Computed values

Formula; Symmetry; System; Functional; Theoretical bandgap energy [eV]; measured
GeSi2O6; C2; +2.4% biaxial strain in the (001) plane; HSE06@PBE; 6.40; -
zirconium titanium oxide (ZrTiO4); P-4m2; at 8 GPa; DFT (PBEsol); 2.42; ZrTiO4 (alloy, Pbcn) at ambient pressure: band gap 3.65 eV (diffuse reflectance at room temperature)